formula	symmetry	system	method	result	lab value
As$_5$SbSe$_2$Te$_7$	P3m1	Se-site Cl ($\mathrm{Cl_{Se}}$) (3-fold site), 1 in 6	DFT (PBEsol)	a 4.058 Å; c-axis length 28.14 Å; average of the 3 shortest interatomic distances from the doping site 2.899 Å; volumetric strain based on volume per atom 0.450 %	-
Si$_3$Ge$_2$C$_3$	Cmm2	-	DFT (PBE)	a 6.703 Å; b lattice parameter 6.812 Å; c-axis length 4.775 Å	-
Bi$_3$SbSeTe$_5$	P1	Sb-site Hg ($\mathrm{Hg_{Sb}}$), 1 in 4	r2SCAN+rVV10	a 4.320 Å; b lattice parameter 7.489 Å; c-axis length 10.63 Å; average of the 6 shortest interatomic distances from the doping site 3.328 Å; volumetric strain based on volume per atom -0.277 %	-
Al$_2$AsSb	P3m1	-	DFT (PBE)	a 4.221 Å; c-axis length 6.949 Å	-
GaP	-	-	DFT (PBE)	a 5.503 Å	a = 5.45 Å (zincblende, table headed low temperature)
GePbCSn	P3m1	-	DFT (PBEsol)	a 3.991 Å; c-axis length 6.741 Å; crystal density 7.332 g/cm^3; average nearest-neighbor distance ⟨d$_{NN}$⟩ 2.339 Å; minimum interatomic distance 2.193 Å	-
K$_5$Cl$_3$Br$_2$	C2/m	Cl-site S ($\mathrm{S_{Cl}}$) (site 2 of 2), 16.7% S	DFT (PBE)	a 15.10 Å; b lattice parameter 4.647 Å; c-axis length 11.39 Å; average of the 6 shortest interatomic distances from the doping site 3.278 Å; volumetric strain based on volume per atom 0.809 %	-
SnSi$_2$Ge$_3$	P3m1	Sn-site Bi ($\mathrm{Bi_{Sn}}$), 1 in 4	DFT (PBEsol)	a 4.069 Å; c-axis length 10.03 Å; average of the 4 shortest interatomic distances from the doping site 2.705 Å; volumetric strain based on volume per atom 1.293 %	-
Li2TaNbO6	R3	-	DFT (PBEsol)	a 5.138 Å; c-axis length 13.79 Å; crystal density 6.062 g/cm^3; average nearest-neighbor distance ⟨d$_{NN}$⟩ 1.932 Å; mean Li–neighbor distance (6 nearest neighbors) 2.152 Å	-
4H-CdI$_2$	-	I-site Te ($\mathrm{Te_{I}}$) (site 1 of 2), 1 in 16	PBE+D3(BJ)	a 4.218 Å; c-axis length 13.66 Å; average of the 3 shortest interatomic distances from the doping site 2.914 Å; volumetric strain based on volume per atom -0.974 %	-
Fe$_3$Ni$_{20}$B$_6$	Fm$\bar{3}$m	Ni-site Zn ($\mathrm{Zn_{Ni}}$) (3-fold site), 1 in 20	DFT (PBE)	a 10.51 Å; average of the 3 shortest interatomic distances from the doping site 2.251 Å; volumetric strain based on volume per atom 1.147 %	-
AlWMo	I4mm	-	DFT (r2SCAN)	a 3.246 Å; c-axis length 8.836 Å; crystal density 10.94 g/cm^3; average nearest-neighbor distance ⟨d$_{NN}$⟩ 2.687 Å; minimum interatomic distance 2.647 Å	-
BaSnZr$_2$O$_6$	Pmm2	-	DFT (r2SCAN)	a 4.170 Å; b lattice parameter 8.353 Å; c-axis length 4.238 Å	-
GeSi$_5$C$_6$	P3m1	-	DFT (PBEsol)	a 3.109 Å; c-axis length 15.27 Å	-
Hg2AsI	R3m	-	DFT (PBE)	a 4.602 Å; c-axis length 23.91 Å	-
InGa$_3$TeSe$_3$	P3m1	-	PBE+D3(BJ)	a 3.921 Å; c-axis length 16.21 Å	-
Ge$_3$Si$_3$N$_8$	Imm2	N-site C ($\mathrm{C_{N}}$) (site 4 of 4), 1 in 16	DFT (r2SCAN)	a 5.662 Å; b lattice parameter 5.645 Å; c-axis length 8.036 Å; average of the 4 shortest interatomic distances from the doping site 1.940 Å; volumetric strain based on volume per atom 1.090 %	-
Al$_4$PAs$_2$Sb	Pmm2	P-site Se ($\mathrm{Se_{P}}$), 1 in 4	DFT (PBEsol)	a 4.100 Å; b lattice parameter 8.172 Å; c-axis length 5.688 Å; average of the 4 shortest interatomic distances from the doping site 2.556 Å; volumetric strain based on volume per atom 0.545 %	-
NaLiTa2O6	R3	K substituting for Na, 1 in 4	DFT (PBE)	a 5.456 Å; c-axis length 13.93 Å; average of the 6 shortest interatomic distances from the doping site 2.633 Å; volumetric strain based on volume per atom 2.416 %	-
CdI2-type SnSe$_2$	-	-	PBE+D3(BJ)	a 3.840 Å; c-axis length 5.990 Å; crystal density 6.007 g/cm^3; average nearest-neighbor distance ⟨d$_{NN}$⟩ 2.730 Å; average layer-to-layer distance 5.990 Å	a = 3.811, c = 6.137 Å (powder X-ray diffraction), density = 6.01 g/cm³ (trigonal)
Hf3SSe2Te3	-	sheet	DFT (PBE)	a 3.846 Å; b lattice parameter 19.98 Å; thickness between the outermost atoms 3.396 Å	-
LuTaO$_4$	Pc	-	DFT (PBE)	a 5.165 Å; b lattice parameter 5.079 Å; c-axis length 5.581 Å; crystal density 9.559 g/cm^3; average nearest-neighbor distance ⟨d$_{NN}$⟩ 1.958 Å; lattice angle β of the conventional cell 94.69 deg	LuTaO4 (phase not stated): density = 9.75 g/cm³
Zn$_6$S$_2$Se$_3$Te	P3m1	-	DFT (r2SCAN)	a 3.994 Å; c-axis length 19.61 Å	-
ZrC	P63/mmc	-	DFT (PBEsol)	a 3.343 Å; c-axis length 5.252 Å; crystal density 6.745 g/cm^3; average nearest-neighbor distance ⟨d$_{NN}$⟩ 2.334 Å; mean C–neighbor distance (6 nearest neighbors) 2.334 Å	ZrC (Fm-3m): density = 6730 kg/m³